{"formula": "calcium magnesium silicide", "sg": "P4/nmm, no. 129", "xc": "GGA-PBEsol", "DOS near EF (about ±0.2 eV) [states/eV per atom]": 0.127, "Hill shear modulus [GPa]": 36.85, "aggregate Young's modulus Y (VRH) [GPa]": 89.17, "stiffness matrix element C11 [GPa]": 104.3, "stiffness matrix element C12 [GPa]": 16.83, "stiffness matrix element C13 [GPa]": 31.46}
{"formula": "CN4Si2", "sg": "P21/m, no. 11", "case": "+2% strain along [010], no Poisson relaxation", "xc": "GFN1-xTB (tight binding)", "computed band gap [eV]": 3.21}
{"formula": "Ge3O8Zr", "sg": "Pmmm, no. 47", "xc": "GGA-PBEsol", "formation enthalpy [eV atom⁻¹]": -2.13}
{"formula": "NiTe2Zr6", "sg": "P-62m, no. 189", "case": "+3.6% biaxial strain parallel to (0001)", "xc": "RPBE", "DOS near EF (about ±0.2 eV) [states/eV per atom]": 0.772, "strain energy [meV atom⁻¹]": 30.80, "average in-plane stress (tensile positive) [GPa]": 5.866}
{"formula": "Re3B", "sg": "Cmcm", "case": "at 3 GPa", "xc": "PW91", "DOS near EF (about ±0.2 eV) [states/eV per atom]": 0.552}
{"formula": "AgCoW2", "sg": "Pmmm, no. 47", "xc": "MACE-MPA-0 (machine-learned potential)", "formation enthalpy [eV atom⁻¹]": 0.47}
{"formula": "smithsonite (ZnCO3)", "sg": "R-3c", "xc": "GGA-PBEsol", "softest optical mode frequency at q = 0 (negative if unstable) [cm⁻¹]": 150.5}
{"formula": "BiLiO6W", "sg": "Imma, no. 74", "xc": "PET-MAD-S 1.6+D3(BJ) (machine-learned potential)", "remark": "without LO-TO splitting", "highest phonon wavenumber at q = 0 (without LO–TO splitting) [cm⁻¹]": 970}
{"formula": "N3Ta2V", "sg": "P-6m2, no. 187", "xc": "PET-OMat-S (machine-learned potential)", "stiffness matrix element C44 [GPa]": 220.0, "νH": 0.245, "longitudinal sound speed in the polycrystalline material [km s⁻¹]": 6.827, "polycrystalline transverse sound velocity [km s⁻¹]": 3.965, "θD from the mean sound velocity [K]": 603.2}
{"formula": "NiRu2", "sg": "P4/nmm, no. 129", "case": "+2% biaxial strain parallel to (100)", "xc": "vdW-DF", "DOS near EF (about ±0.2 eV) [states/eV per atom]": 1.342}
{"formula": "FeMnPd", "sg": "P3m1, no. 156", "xc": "GGA-PBE", "remark": "not the ground state", "DOS near EF (about ±0.2 eV) [states/eV per atom]": 0.750, "average band velocity magnitude at EF [10⁵ m/s]": 3.767, "spin polarization ratio near the Fermi energy [%]": -56.05, "largest local magnetic moment (spin contribution) [μB]": 3.707}
{"formula": "diantimony triselenide", "sg": "C2/m, no. 12", "xc": "PBE+D3(BJ)", "mean atomic volume [A^3/atom]": 26.1, "lab value": "Sb2Se3 (Pnma): volume = 26.92 Å³/atom (diffraction)"}